Computed values

crystal & space group & measured & theory & volume [Å³/atom] \\
\hline
HgMg2SeSTe & Cm & - & r²SCAN & 28.0 \\
Ba$_2$Y$_2$Te$_3$SeH$_2$ & Fmmm & - & GGA-PBEsol & 29.0 \\
V$_2$S & P4/nmm & - & DFT-LDA & 13.2 \\
NbVMo2Pt8 & Fmmm & - & r²SCAN & 15.2 \\
ordered CuGa$_{0.5}$Al$_{0.5}$Te$_2$ & Fmm2 & - & GGA-PBEsol & 26.8 \\
Pb4SnS4Se & I4mm & - & HSE & 27.1 \\
Y2AlCo2Ir & C2/m & - & MACE-MPA-0 (machine-learned potential) & 16.9 \\
CaLa$_2$Ag$_3$Au$_3$ & P-62m & - & r²SCAN & 24.1 \\
K$_2$MoOF$_5$ & I4mm & - & HSE & 17.5 \\
Nb$_8$Ru & I4/mmm & - & GGA-PBEsol & 17.0 \\
ZrPd5In4 & P4/mmm & - & PET-OMat-S (machine-learned potential) & 18.4 \\
LiO2 & Pbca & LiO2 (Fm-3m): volume 8.59 Å³/atom (diffraction) & r²SCAN & 9.3 \\
SnPbSb2O4Cl2 & Amm2 & - & MACE-MPA-0 (machine-learned potential) & 19.6 \\
La2Zn3Ga2 & C2/m & - & DFT-LDA & 20.2 \\
InGaS$_2$Se & Cmc2$_1$ & - & r2SCAN+D3(BJ) & 23.3 \\
Ca4Ag3PdZn2 & C2 & - & HSE & 23.9 \\
BaBiCuS$_3$ & Cmcm & - & optPBE-vdW & 24.6 \\
SrZrSb$_2$O$_8$ & Cmmm & - & HSE & 13.2 \\
PtSi$_2$ & Pnnm & - & r²SCAN & 16.0 \\
Ca2La2AlGaS8 & Pm & - & HSE & 23.6 \\
ordered Ga$_{0.75}$Al$_{0.125}$In$_{0.125}$As$_{0.875}$Sb$_{0.125}$ & Cm & - & PET-OMAD-S (machine-learned potential) & 24.1 \\
TiVC & I-42d & - & GGA-PBEsol & 11.8 \\
SrGaSiH & P3m1 & volume 19.00 Å³/atom (diffraction) & r²SCAN & 18.7 \\
NbWMo$_2$ & Immm & - & PET-OMat-S (machine-learned potential) & 16.5 \\